Within hybrid DFT (HSE06), CuMoO4 in Cmcm (+0.8% uniaxial strain along [100]) is found to have a volume of 13 Å³/atom. Measurements on unstrained CuMoO4 (P-1) find a volume of 12.68 Å³/atom (diffraction). NiIn2S4 in I-4 was studied in MACE-MPA-0 (machine-learned potential), where its volume equals 24 Å³/atom. CoNi5 in P2/m was studied in DFT-PBEsol, where its volume equals 10 Å³/atom. CdHgSTe in P3m1 (+1.5% biaxial strain in the (11-20) plane) was studied in DFT-PBEsol, where its volume equals 30 Å³/atom. rhombohedral CdHfO3 in #161 (R3 order with 100% unlike pairs) was studied in DFT (r2SCAN), where its volume equals 13 Å³/atom. Within hybrid DFT (HSE06), monoclinic FeV2S4 in #12 (remark: doubtful: the cell isn't fully relaxed) is found to have a volume of 17 Å³/atom. tetragonal ZrNi2Al5 in #139 was studied in hybrid DFT (HSE06), where its volume equals 14 Å³/atom. Within HISS, tetragonal MnFeNi4Ga2 in #123 (+2% uniaxial strain along [001]) (remark: doubtful: it relaxed to a cell whose proportions differ from the given one's by over 8%) is found to have a volume of 12 Å³/atom. Within DFT-PBEsol, tetragonal RuNiAl2 in #123 is found to have a volume of 13 Å³/atom. tetragonal VS2 in #136 was studied in DFT-PBEsol, where its volume equals 17 Å³/atom. Within MACE-MPA-0 (machine-learned potential), hexagonal TiCo7 in #187 is found to have a volume of 11 Å³/atom. trigonal Pb2Zn4SSe5 in #156 was studied in hybrid DFT (HSE06), where its volume equals 27 Å³/atom.